Computed values

[r²SCAN] Zn4P6ON12 (space group I-43m): bulk modulus K = 169 GPa
[r2SCAN+rVV10] PtBaRaK (space group P3m1) (remark: metallic, and in good metals electrons carry most of the heat): Debye velocity vD = 1.01 km s⁻¹, maximum sound velocity over all directions = 2.35 km s⁻¹, lowest elastic wave velocity along any direction = 0.62 km s⁻¹, polycrystalline specific acoustic impedance ρv_L = 8.7 MRayl, minimum lattice thermal conductivity at 300 K (Cahill model) = 0.15 W/m·K
[our DFT code (PBEsol)] Si: silicon with 1 Ga, 1 N and 2 H added, and 1 Si removed, structure c9b45e: total energy change from the initial state = -2.61 eV
[r²SCAN] SnTiY2O7 (space group Imma), neutral O vacancy: ΔM_tot per vacancy = 0.00 Bohr magnetons
[PET-MAD, on structures that it relaxed and DFT didn't] V3SiN (space group Cmcm), (130) surface (remark: on (130), with the saddle 0.17 eV below the gas): activation energy for dissociative chemisorption of N2(g) (ML potential energies and geometries) = 0.00 eV
[r2SCAN+rVV10] (110)-oriented AgPdRa2 surface (space group Fm-3m): work function = 2.2 eV
[r2SCAN+rVV10] yttrium orthoaluminate (space group Imma): density ρ = 5.42 g/cm³, crystal binding energy relative to isolated atoms = 7.00 eV per atom [experiment: YAlO3 (Pnma): density = 5.37 g/cm³ (298 K, Ce-activated)]
[r2SCAN+rVV10] Nb2SeS3 (space group Pm): volume = 20 Å³/atom
[r²SCAN] BaSrC2O6 (space group P2_1/m): self-trapping energy for holes = 0.86 eV, hole polaron level above the VBM = 2.04 eV
[PBE] (110)-oriented trinickel phosphide surface (space group Pm-3m), no spin: specific surface energy = 1.1 J/m^2
[our DFT code (PBE)] MoN on nitride planes Al·Al·Al·Al·Al·Ga·Ga·Ga on GaN at −2% strain, In in channel plane 2 (remark: planes in order from the GaN): ns = 14.3 10¹²/cm², smallest out-of-plane buckling of a nitride atomic layer = 0.61 Å, depth of the two-dimensional electron system (2DES) = 3.82 Å, subband splitting energy = 0.993 eV
[r²SCAN] H|Si3|Cl at −2.5% strain with 19.5×10¹² electrons per cm²: Stark shift of Eg = -47 meV
[r2SCAN+rVV10] Pb2CaO5 (space group C2/c): volume = 15 Å³/atom
[r2SCAN+rVV10] ZnSrSb2 (space group P4/nmm): volume = 28 Å³/atom [experiment: ZnSrSb2 (Pnma): volume = 28.08 Å³/atom (diffraction)]
[our DFT code (PBEsol)] indium-doped silicon (1×10¹⁸ cm⁻³) topped by 22 nm doped with phosphorus to 4×10²⁰ cm⁻³, after a drive-in of 0.0018 s at 1250 °C: sheet rho = 217 Ω/sq, surface concentration of electrically active dopant = 34.8 10¹⁹ cm⁻³
[VASP (PBEsol with hybrid band edges)] AlN with 1% GaN, doped with 10^15.8 cm⁻³ Mg, grown at 1250 °C with anion share 0.9 and 10^0 bar of hydrogen, annealed at 800 °C (remark: hydrogen from H2 or its compound with the anion, whichever gives it the lower chemical potential): acceptor level EA = 1.21 eV
[r²SCAN] MgEuF4 (space group Cmc2_1): volume = 13 Å³/atom
[golden rule on k·p from HSE with spin-orbit coupling, exact exchange interpolated by composition] Ga2In2As3P as modeled: radiative B coefficient = 1.01 10⁻¹⁰ cm³/s
[HSE06] tetragonal Rb2TeBr6 (space group I4/m): calculated energy band gap = 2.5 eV [experiment: Rb2TeBr6 (Fm-3m): optical gap = 2.07 eV (powder, UV-visible absorption edge)]
[r²SCAN] SnInF3 (space group P2_12_12_1): magnetization M = 0.0 μ_B/atom
[HSE (33% exact exchange) defect energies in mass action] SnS doped to 10^18.6 cm⁻³ with sodium and grown at 400 °C with the anion chemical potential a fraction 1 of the way from the anion-poor to the anion-rich limit (remark: in holes, at the solubility limit): base-10 logarithm of the doping limit per cm³ = 19.45
[r2SCAN+rVV10] sulvanite-type NbCu3Te4: volume = 26 Å³/atom
[r²SCAN] alpha-ErLiO2: hole polaron level above the VBM = 1.55 eV, self-trapping energy for holes = 0.39 eV
[r²SCAN] yttrium oxysulfate (space group I-42m): density ρ = 4.45 g/cm³, energy relative to competing phases = 61 meV/atom, crystal binding energy relative to isolated atoms = 6.03 eV per atom
[r2SCAN+rVV10] ZrPbSi2O8 (space group C2/m): magnetization M = 0.0 μ_B/atom
[a learned potential, on a structure that the potential relaxed and DFT didn't] Al2Li6SiO8 (space group P1): volume after relaxation with a machine-learning interatomic potential instead of DFT = 9.76 Å³/atom, MLIP formation energy (MLIP-relaxed structure, no DFT relaxation) = -2.824 eV per atom, MLP-predicted formation energy with respect to competing phases for a structure relaxed by the MLP only, without DFT = 65 meV/atom
[PBE with harmonic solubility and trapping] H in Pd with 100 ppm vacancies at 25 °C: base-10 logarithm of the apparent Sieverts coefficient in mol/(m³ Pa^½) = 2.84
[r²SCAN] CuY2KTe4 (space group P2/m): formation energy from the elements = -1.4 eV per atom
[r²SCAN] GeSi2O6 (space group C2): self-trapping energy for holes = 0.77 eV, hole polaron level above the VBM = 2.17 eV
[r²SCAN] NiCo3B4 (space group Pm): magnetization M = 0.0 μ_B/atom
[r²SCAN] Pb3ZnW3O12(OH)2 (space group R-3m): density ρ = 8.42 g/cm³, energy relative to competing phases = 78 meV/atom, crystal binding energy relative to isolated atoms = 5.24 eV per atom
[r²SCAN] Os2EuP2 (space group I4/mmm): volume = 18 Å³/atom